Calculations on body-centered cubic Ag3O4P with vdW-DF3-opt2 yield a theoretical bandgap energy of 0.17 eV.
Calculations on AlBN2 in P3m1 with PBE0 yield a theoretical bandgap energy of 6.24 eV.
Calculations on Ag2GeMgSe3Te in Cm with HSE yield a theoretical bandgap energy of 0.95 eV.
With LDA, we obtain for Al2AuGeSr in I4mm a theoretical bandgap energy of 0.00 eV.
With SG4, we obtain for Al2Cu5Ni in Pmmm a theoretical bandgap energy of 0.00 eV.
With HSE, we obtain for ilmenite-type LiNbO3 (+2.25% strain along [1-100], no Poisson relaxation) a theoretical bandgap energy of 5.52 eV. In the lab, unstrained LiNbO3 (R3c) shows a band gap of 4.0 eV (approximate value).
With PBE0, we obtain for C2H2N2S in Pnma (at a pressure of 4 GPa) a theoretical bandgap energy of 3.73 eV.
With HSE, we obtain for ZrTiPd2 in P4/mmm (-1.5% biaxial strain in the (001) plane, other dimensions held) a theoretical bandgap energy of 0.00 eV.
Calculations on Cs3NaTe4 in Immm (+0.8% uniaxial strain along [001]) with vdW-DF-cx yield a theoretical bandgap energy of 0.24 eV.
With GGA-PBEsol, we obtain for Lu2Si2O7 in C2/m (at 3 GPa) a theoretical bandgap energy of 4.70 eV. In experiments on Lu2Si2O7 (C2/m) at ambient pressure, the optical gap is 7.15 eV (10 K, exciton peak in synchrotron VUV luminescence excitation).
Calculations on ordered Sn0.4Ge0.6Se0.4Te0.6 in Imm2 (+1.5% [001] uniaxial strain) with r2SCANh yield a theoretical bandgap energy of 0.38 eV.
With HSE, we obtain for Cu2LaLiNi2 in P-3m1 a theoretical bandgap energy of 0.00 eV.
With HSE, we obtain for Lu2NBi in P4/nmm (at 2 GPa) a theoretical bandgap energy of 0.00 eV.
With WC, we obtain for NiPt3Si8 in Pm-3m a theoretical bandgap energy of 0.00 eV.
With DD-r2SCANH, we obtain for ordered GaSe0.625S0.375 in P3m1 a theoretical bandgap energy of 2.36 eV.
Calculations on MoNb in R-3m with LDA yield a theoretical bandgap energy of 0.00 eV.
Calculations on Hf4N8SnZr in Amm2 with r²SCAN yield a theoretical bandgap energy of 0.46 eV.
Calculations on wurtz-stannite Ag2CdS4Si with LAK yield a theoretical bandgap energy of 1.84 eV. Experimentally, it has a band gap of 2.56 eV (powder, diffuse reflectance).
Calculations on Pd2PtYb in P4/mmm (+1.6% (001) biaxial strain) with HSE yield a theoretical bandgap energy of 0.00 eV.
Calculations on AgS2Te in Pmn21 (at a pressure of 1 GPa) with HSE yield a theoretical bandgap energy of 0.00 eV.
Calculations on O9PbSn2Sr3 in P-3m1 with HSE yield a theoretical bandgap energy of 2.00 eV.
With LDA, we obtain for RbNaAuBr4 in Pmmm a theoretical bandgap energy of 0.00 eV.
Calculations on C6H14N4O4Te2 in P-1 (at a pressure of 0.5 GPa) with DD-RSH-CAM yield a theoretical bandgap energy of 4.06 eV.
Calculations on CrAs2 in Pnn2 with GGA-PBEsol yield a theoretical bandgap energy of 0.00 eV.